Compound  Symmetry  Method  Remark  Result  lab value
hexagonal TaTi₅  P6̄2m  hybrid DFT (HSE06)  doubtful: the cell is unstable against strain in DFT  Voigt–Reuss–Hill shear modulus 40.47 GPa; Young's modulus E in the Hill approximation 110.6 GPa; C11 186.9 GPa; C12 142.9 GPa; C13 79.03 GPa; C33 266.2 GPa  -
rhombohedral AlScY₂O₆  R3̄  PET-OMat-S (machine-learned potential)  -  Voigt–Reuss–Hill shear modulus 78.75 GPa; Young's modulus E in the Hill approximation 199.5 GPa; C11 313.8 GPa; C12 127.5 GPa; C13 51.93 GPa; C33 229.2 GPa  -
orthorhombic CrSi₂ (chromium disilicide)  Fddd  DFT (PBEsol)  -  Voigt–Reuss–Hill shear modulus 146.9 GPa; Young's modulus E in the Hill approximation 357.4 GPa; Poisson's ratio (Voigt–Reuss–Hill average) 0.217; aggregate compressional wave velocity V_P 8.861 km/s; transverse sound velocity v_t of the polycrystalline aggregate 5.329 km/s; elastic Debye temperature θ_D 775.7 K  CrSi2 (P6222): shear modulus = 153.3 GPa (single crystal), Young's modulus = 354.6 GPa (single crystal), Poisson's ratio = 0.16 (single crystal), Debye temperature = 793 K (single crystal, from elastic constants, from the single-crystal elastic constants of Nakamura)
trigonal Zn₄Hg₂SeTe₅  P3m1  DFT (PBEsol)  -  Voigt–Reuss–Hill shear modulus 19.22 GPa; Young's modulus E in the Hill approximation 50.84 GPa; C11 75.10 GPa; C12 33.54 GPa; C13 31.06 GPa; C33 89.47 GPa  -
monoclinic PdNi₅Na₄  Cm  PET-OMat-S (machine-learned potential)  -  Voigt–Reuss–Hill shear modulus 23.15 GPa; Young's modulus E in the Hill approximation 60.39 GPa; highest Γ-point phonon frequency of the simulation cell 299.5 cm⁻¹; mixing enthalpy with respect to Immm Na₂Pd₃ and Immm Na₂Ni₃ -2.273 meV atom⁻¹; Poisson's ratio (Voigt–Reuss–Hill average) 0.304; aggregate compressional wave velocity V_P 4.244 km/s  -
orthorhombic Pt₂Hf₂Mg  Immm  PET-OMat-S (machine-learned potential)  -  Voigt–Reuss–Hill shear modulus 39.13 GPa; Young's modulus E in the Hill approximation 107.8 GPa; Poisson's ratio (Voigt–Reuss–Hill average) 0.377; aggregate compressional wave velocity V_P 3.824 km/s; transverse sound velocity v_t of the polycrystalline aggregate 1.698 km/s; elastic Debye temperature θ_D 214.3 K  -
trigonal Ga₂YLaGe₂  P3̄m1  PET-OMat-S (machine-learned potential)  doubtful: this method may have relaxed the cell to another structure than the given one  Voigt–Reuss–Hill shear modulus 40.88 GPa; Young's modulus E in the Hill approximation 100.2 GPa; C11 125.3 GPa; C12 36.60 GPa; C13 39.23 GPa; C33 79.09 GPa  -
NbRu5  P-62m  PET-OMAD-S (machine-learned potential)  -  Voigt–Reuss–Hill shear modulus 130.6 GPa; Young's modulus E in the Hill approximation 339.9 GPa; C11 452.0 GPa; C12 196.4 GPa; C13 188.9 GPa; C33 518.2 GPa  -
monoclinic Si₂SO₃  C2  DFT (r2SCAN)  -  Voigt–Reuss–Hill shear modulus 31.72 GPa; Young's modulus E in the Hill approximation 71.53 GPa; highest Γ-point phonon frequency of the simulation cell 1079 cm⁻¹; mixing enthalpy with respect to I4̄2d SiS₂ and I4̄2d SiO₂ 60.67 meV atom⁻¹; Poisson's ratio (Voigt–Reuss–Hill average) 0.128; aggregate compressional wave velocity V_P 5.721 km/s  -
tetragonal AlAgSiO₄  I4̄  PET-MAD-S 1.6+D3(BJ) (machine-learned potential)  -  Voigt–Reuss–Hill shear modulus 32.80 GPa; Young's modulus E in the Hill approximation 86.67 GPa; C11 131.3 GPa; C12 59.65 GPa; C13 63.79 GPa; C33 96.70 GPa  -
Nb2AsP  Cm  PET-MAD-S 1.6 (machine-learned potential)  -  Voigt–Reuss–Hill shear modulus 94.62 GPa; Young's modulus E in the Hill approximation 237.4 GPa; Poisson's ratio (Voigt–Reuss–Hill average) 0.254; aggregate compressional wave velocity V_P 6.305 km/s; transverse sound velocity v_t of the polycrystalline aggregate 3.619 km/s; elastic Debye temperature θ_D 467.6 K  -
CsTaF3  Pm-3m  SevenNet-l3i5 (machine-learned potential)  -  Voigt–Reuss–Hill shear modulus 21.98 GPa; Young's modulus E in the Hill approximation 60.11 GPa; C11 166.9 GPa; C12 29.63 GPa; C44 7.68 GPa; highest Γ-point phonon frequency of the simulation cell 433.2 cm⁻¹  -
orthorhombic Ga₂LuN₃  Imm2  SevenNet-0+D3(BJ) (machine-learned potential)  -  Voigt–Reuss–Hill shear modulus 53.33 GPa; Young's modulus E in the Hill approximation 143.0 GPa; Poisson's ratio (Voigt–Reuss–Hill average) 0.341; aggregate compressional wave velocity V_P 5.408 km/s; transverse sound velocity v_t of the polycrystalline aggregate 2.657 km/s; elastic Debye temperature θ_D 377.2 K  -
rhombohedral NbHfC  R3m  PET-OMAD-S (machine-learned potential)  -  Voigt–Reuss–Hill shear modulus 25.99 GPa; Young's modulus E in the Hill approximation 73.90 GPa; C11 258.3 GPa; C12 100.3 GPa; C13 110.5 GPa; C33 255.0 GPa  -
Sn2GeSiO8  Cmm2  PET-OMAD-S (machine-learned potential)  -  Voigt–Reuss–Hill shear modulus 113.3 GPa; Young's modulus E in the Hill approximation 288.8 GPa; Poisson's ratio (Voigt–Reuss–Hill average) 0.274; aggregate compressional wave velocity V_P 7.631 km/s; transverse sound velocity v_t of the polycrystalline aggregate 4.256 km/s; elastic Debye temperature θ_D 648.2 K  -
Ca2AuP  R3m  DFT (PBEsol)  -  Voigt–Reuss–Hill shear modulus 18.93 GPa; Young's modulus E in the Hill approximation 49.40 GPa; C11 70.16 GPa; C12 32.30 GPa; C13 28.92 GPa  -
RbRhS2  P-3m1  PET-OMAD-S (machine-learned potential)  -  Voigt–Reuss–Hill shear modulus 35.86 GPa; Young's modulus E in the Hill approximation 91.92 GPa; C11 130.5 GPa; C12 50.06 GPa; C13 38.34 GPa; C33 118.5 GPa  -
orthorhombic InS (indium(II) sulfide)  Pnnm  DFT (r2SCAN)  -  Voigt–Reuss–Hill shear modulus 19.86 GPa; Young's modulus E in the Hill approximation 48.45 GPa; Poisson's ratio (Voigt–Reuss–Hill average) 0.220; aggregate compressional wave velocity V_P 3.356 km/s; transverse sound velocity v_t of the polycrystalline aggregate 2.012 km/s; elastic Debye temperature θ_D 227.1 K  -
monoclinic AlGa₃Sb₃As  Pm  MACE-MPA-0 (machine-learned potential)  -  Voigt–Reuss–Hill shear modulus 26.31 GPa; Young's modulus E in the Hill approximation 67.35 GPa; highest Γ-point phonon frequency of the simulation cell 304.8 cm⁻¹; mixing enthalpy with respect to Amm2 Ga₃AlSb₄ and Amm2 Ga₃AlAs₄ 21.65 meV atom⁻¹; Poisson's ratio (Voigt–Reuss–Hill average) 0.280; empirically predicted hardness H_V 3.973 GPa  -
orthorhombic NbTa₂AsN₂  Amm2  PET-OMAD-S (machine-learned potential)  -  Voigt–Reuss–Hill shear modulus 146.6 GPa; Young's modulus E in the Hill approximation 369.6 GPa; Poisson's ratio (Voigt–Reuss–Hill average) 0.261; aggregate compressional wave velocity V_P 6.125 km/s; transverse sound velocity v_t of the polycrystalline aggregate 3.484 km/s; elastic Debye temperature θ_D 493.1 K  -
Mo2CoPt5  Amm2  EAM (force field)  -  Voigt–Reuss–Hill shear modulus 49.84 GPa; Young's modulus E in the Hill approximation 139.0 GPa; highest Γ-point phonon frequency of the simulation cell 205.3 cm⁻¹; mixing enthalpy with respect to P63/mmc MoCo₃ and P63/mmc MoPt₃ -39.63 meV atom⁻¹; Poisson's ratio (Voigt–Reuss–Hill average) 0.394; aggregate compressional wave velocity V_P 4.088 km/s  -
tetragonal In₂Se₅  I4/m  PET-OMAD-S (machine-learned potential)  -  Voigt–Reuss–Hill shear modulus 19.48 GPa; Young's modulus E in the Hill approximation 44.94 GPa; C11 51.96 GPa; C12 -2.22 GPa; C13 7.21 GPa; C33 71.47 GPa  -
VAu  P4/nmm  MACE-MPA-0 (machine-learned potential)  -  Voigt–Reuss–Hill shear modulus 42.58 GPa; Young's modulus E in the Hill approximation 116.5 GPa; C11 164.2 GPa; C12 135.3 GPa; C13 134.0 GPa; C33 187.9 GPa  -
Ba4BiP3O10  P1  SevenNet-0+D3(BJ) (machine-learned potential)  -  Voigt–Reuss–Hill shear modulus 14.27 GPa; Young's modulus E in the Hill approximation 38.71 GPa; Poisson's ratio (Voigt–Reuss–Hill average) 0.356; aggregate compressional wave velocity V_P 3.488 km/s; transverse sound velocity v_t of the polycrystalline aggregate 1.648 km/s; elastic Debye temperature θ_D 211.6 K  -
orthorhombic Co₄Ca₂Si₂GeSb  Amm2  SevenNet-l3i5 (machine-learned potential)  -  Voigt–Reuss–Hill shear modulus 41.41 GPa; Young's modulus E in the Hill approximation 108.1 GPa; highest Γ-point phonon frequency of the simulation cell 359.0 cm⁻¹; mixing enthalpy with respect to I4mm CaCo₂SiGe and I4mm CaCo₂SiSb 0.073 meV atom⁻¹; Poisson's ratio (Voigt–Reuss–Hill average) 0.305; aggregate compressional wave velocity V_P 5.071 km/s  -
rhombohedral Tl₂BaAs₂  R3̄m  DFT (PBEsol)  -  Voigt–Reuss–Hill shear modulus 21.86 GPa; Young's modulus E in the Hill approximation 55.42 GPa; C11 74.72 GPa; C12 18.37 GPa; C13 26.41 GPa; C33 65.73 GPa  -
monoclinic Ni₃CoPd₂Pt₂  C2/m  PET-OMat-S (machine-learned potential)  -  Voigt–Reuss–Hill shear modulus 81.92 GPa; Young's modulus E in the Hill approximation 213.8 GPa; highest Γ-point phonon frequency of the simulation cell 255.2 cm⁻¹; Poisson's ratio (Voigt–Reuss–Hill average) 0.305; aggregate compressional wave velocity V_P 4.716 km/s; transverse sound velocity v_t of the polycrystalline aggregate 2.499 km/s  -
monoclinic Al₂GaInSbAs₃  Cm  MACE-MPA-0 (machine-learned potential)  -  Voigt–Reuss–Hill shear modulus 26.56 GPa; Young's modulus E in the Hill approximation 69.43 GPa; highest Γ-point phonon frequency of the simulation cell 229.6 cm⁻¹; Poisson's ratio (Voigt–Reuss–Hill average) 0.307; aggregate compressional wave velocity V_P 4.074 km/s; transverse sound velocity v_t of the polycrystalline aggregate 2.150 km/s  -
tetragonal Ni₂PtCo₅  I4/mmm  EAM (force field)  -  Voigt–Reuss–Hill shear modulus 62.47 GPa; Young's modulus E in the Hill approximation 168.6 GPa; highest Γ-point phonon frequency of the simulation cell 307.2 cm⁻¹; mixing enthalpy with respect to Pm3̄m Co₃Ni and Pm3̄m Pt₃Ni -45.51 meV atom⁻¹; Poisson's ratio (Voigt–Reuss–Hill average) 0.349; aggregate compressional wave velocity V_P 4.928 km/s  -
triclinic CuSc₃O₆  P1̄  DFT (PBEsol)  -  Voigt–Reuss–Hill shear modulus 81.36 GPa; Young's modulus E in the Hill approximation 212.4 GPa; Poisson's ratio (Voigt–Reuss–Hill average) 0.305; aggregate compressional wave velocity V_P 7.955 km/s; transverse sound velocity v_t of the polycrystalline aggregate 4.213 km/s  -
BeSnPAs  Cc  PET-OMat-S (machine-learned potential)  -  Voigt–Reuss–Hill shear modulus 43.84 GPa; Young's modulus E in the Hill approximation 107.5 GPa; Poisson's ratio (Voigt–Reuss–Hill average) 0.226; aggregate compressional wave velocity V_P 5.228 km/s; transverse sound velocity v_t of the polycrystalline aggregate 3.109 km/s; elastic Debye temperature θ_D 369.2 K  -
cubic AgLa₂Si  Fm3̄m  MACE-MPA-0 (machine-learned potential)  -  Voigt–Reuss–Hill shear modulus 19.63 GPa; Young's modulus E in the Hill approximation 52.44 GPa; C11 71.81 GPa; C12 43.90 GPa; C44 24.68 GPa; Poisson's ratio (Voigt–Reuss–Hill average) 0.336  -